Simulation summary

Br2Cl11P (C2) by r2SCAN+D4 -> magnetic moment 0.00 μB per atom
LiO6TaTe (R3) by DFT-HSE06 -> computed lowest direct bandgap 4.61 eV
Al2CrH6 (Fm-3m) by DFT-r2SCAN -> computed E_gap 0.42 eV
barium thorium oxide (R-3c) by DFT-r2SCAN -> volume per atom 18.4 Å³ per atom; vs experiment: BaThO3 (Pm-3m): volume 17.98 Å³/atom (diffraction)
Mn2Sb2Te5 (P63/mmc) by DFT-r2SCAN -> largest local moment 4.42 μ_B, saturation magnetization 0.00 T, ferromagnetic stabilization energy relative to the lowest competing magnetic order -57 meV per magnetic atom
HLa2LiO3 (Immm) by DFT-r2SCAN -> bulk modulus B 133 GPa
vanadium difluoride (Pbcn) by r2SCAN+U+rVV10 -> volume per atom 12.2 Å³ per atom; vs experiment: VF2 (P42/mnm): volume 12.44 Å³/atom (diffraction)
cubic potassium bromoplatinate (Fm-3m) by DFT-r2SCAN -> shear modulus μ 8 GPa, Young's modulus 20 GPa
F5OTi2 (I4/mmm) by DFT-r2SCAN -> volume per atom 14.4 Å³ per atom
Ba2CrPaO6 (Fm-3m) by DFT-r2SCAN -> magnetic moment 0.00 μB per atom
MnPt2 (Pnma) by DFT-r2SCAN -> mass density 16.49 g/cm3, atomisation energy per atom 5.45 eV atom⁻¹, Fermi-level density of states 0.437 per eV per atom
Cr4TiZr (P63mc) by DFT-r2SCAN -> computed E_gap 0.00 eV